Computed values

BeCdHg₄Zn₂Te₈ (No. 8), at 2 GPa by DFT (r2SCAN) => lattice constant a 30.18 Å, lattice constant b 4.393 Å, lattice constant c 7.642 Å, density 7.030 g/cm³, mean distance to the nearest neighbour 2.662 Å, shortest distance from Te to its first shell of neighbours 2.442 Å
ordered Hf₀.₅Ti₀.₅Rh₃ (No. 123), +1.2% biaxial strain in the (001) plane by hybrid DFT (HSE06) => theoretical band gap 0.00 eV
KHgS (No. 12) by PBEsol+D3(BJ) => theoretical band gap 1.02 eV
NiAg (Pmma) by EAM (force field) => bulk modulus 125 GPa
Sr2VGeO6 (Fm-3m), +2.25% shear strain between [001] and [110] by MVS => net moment 0.10 μB per atom
ordered Sr₀.₅Ca₀.₅PdO₃ (No. 38), -2.4% uniaxial strain along [010] by DFT (PBEsol) (remark: doubtful) => mean electron mass 1.50 electron masses
Cu₂BiInSe₄ (No. 121) by MACE-MPA-0 (machine-learned potential) => elastic constant C11 52.28 GPa, elastic constant C12 40.58 GPa, elastic constant C13 38.71 GPa, elastic constant C33 54.64 GPa, elastic constant C44 -6.95 GPa
AgAuSn (F-43m) by vdW-DF3-opt1 => volume 22.1 Å³ per atom
WCo₃Si₅ (No. 119), +0.8% biaxial strain in the (001) plane by r2SCAN+rVV10 => volume 13.2 Å³ per atom
CsCl-type UAs by r2SCAN-L => net moment 1.49 μB per atom
TiSi₂O₆ (No. 5), +3.6% uniaxial strain along [010], other dimensions held by DFT (r2SCAN) => hole mass (harmonic mean over directions) 2.774 m_e
DyAgCu4 (F-43m), -2% biaxial strain in the (111) plane by DFT (r2SCAN) => spin polarisation near the Fermi level -63.13 %, largest spin moment on one atom 4.661 μB
SrHOCl (No. 12) by DFT (r2SCAN) => shear modulus (Hill average) 11.59 GPa, Young's modulus (Hill average) 31.19 GPa, Poisson's ratio (Hill average) 0.345, longitudinal speed of sound in a polycrystal 3.971 km/s, transverse speed of sound in a polycrystal 1.931 km/s
ScSb (No. 198) by DFT (PBEsol) => shear modulus (Hill average) 39.59 GPa, Young's modulus (Hill average) 101.3 GPa, elastic constant C11 149.9 GPa, elastic constant C12 39.58 GPa, elastic constant C44 31.64 GPa, Poisson's ratio (Hill average) 0.279
Bi2Si3O9 (P63/m) by B3PW91 => theoretical smallest direct gap 5.373 eV
ordered InAs₀.₅Sb₀.₅ (No. 39) by hybrid DFT (HSE06) => theoretical band gap 0.19 eV [expt.: InAs0.5Sb0.5 (alloy, zinc blende, F-43m): band gap = 0.11 eV (film, 5 K, magneto-infrared transmission)]
CaLa₂HfO₆ (No. 187) by SevenNet-l3i5 (machine-learned potential) => volume 16.3 Å³ per atom
Hf₂PdN (No. 63) by hybrid DFT (HSE06) => energy of formation -1.26 eV per atom
ThCr2Si2-type BaRh₂As₂, +2% uniaxial strain along [001] by DFT (r2SCAN) => volume 21.6 Å³ per atom
ordered MoS₀.₂₅Se₀.₇₅Te (No. 8), +3.6% shear strain between [010] and [100] by HSE06@PBE => theoretical band gap 0.99 eV
MnPdNiGa (No. 119) by SCAN => density of states within about 0.2 eV of the Fermi level 0.346 states/eV per atom, mean Fermi velocity 6.136 10⁵ m/s, spin polarisation near the Fermi level 2.68 %, largest spin moment on one atom 3.800 μB
ZrTa₃C₄ (No. 12) by PET-OMAD-S (machine-learned potential) (remark: without LO-TO splitting) => top optical phonon 688 cm⁻¹
Ga5Al3Se5S3 (P3m1), at 4.5 GPa by TASK => mean electron mass 0.72 electron masses
WFe2Zn (P4/mmm) by HSE12 (remark: doubtful) => volume 14.2 Å³ per atom